Fe2WCSn (P4/mmm, no. 123) | BLYP | magnetic moment: 0.71 μB per atom
V5S8 (pentavanadium octasulfide) (C2/m, no. 12) | DFT-PBEsol | magnetic moment: 0.12 μB per atom
Mn3CoFe2 (P2/m, no. 10), at 4 GPa | DFT-HSE06 | magnetic moment: 0.00 μB per atom
CuCo3Au3In3 (P3m1) | DFT-PBEsol | magnetic moment: 0.24 μB per atom
Pd6MnAl (P4/mmm, no. 123) | PBEsol+SOC | magnetic moment: 0.51 μB per atom
AlCo2Nd2 (Immm, no. 71), at 10 GPa | DFT-r2SCAN | magnetic moment: 1.26 μB per atom
Au3Co3Mn2 (Pmmm, no. 47), on the lattice of Mn2Pd3Au3 | DFT-HSE06 (remark: doubtful: the cell isn't fully relaxed) | magnetic moment: 1.86 μB per atom
KMnBiCl6 (P312), spins alternating (10-11) planes | DFT-r2SCAN | magnetic moment: 0.00 μB per atom
Al2RuBi3O9 (P-3m1, no. 164) | DFT-PBEsol | magnetic moment: 0.07 μB per atom
VPd6Au2 (C2/m), +1.5% shear strain between [001] and [010] | DFT-PBEsol | magnetic moment: 0.09 μB per atom
Co (cobalt) (Fm-3m, no. 225) | WC | magnetic moment: 1.61 μB per atom; vs measured: saturation moment per atom 1.7 μB (fcc, bulk phase value)
MnC2N2S2 (C2/m), spins up-up-down | LDA+U | magnetic moment: 0.24 μB per atom
NiRuF6 (R-3, no. 148), on the lattice of FeNiF6 | AM05 | magnetic moment: 0.50 μB per atom
CrMn2GeS6 (R3, no. 146), +4.5% uniaxial strain along [0001] | optB88-vdW | magnetic moment: 0.60 μB per atom
GaCoU (P-62m, no. 189), +2.4% biaxial strain in the (0001) plane | DFT (LDA) | magnetic moment: 0.31 μB per atom; vs measured: unstrained GaCoU (P-62m): saturation moment per atom 0.2167 μB (spontaneous magnetization)
MnMgSe2 (P4/mmm, no. 123), at 2.5 GPa | DFT-r2SCAN (remark: not the ground state) | magnetic moment: 1.25 μB per atom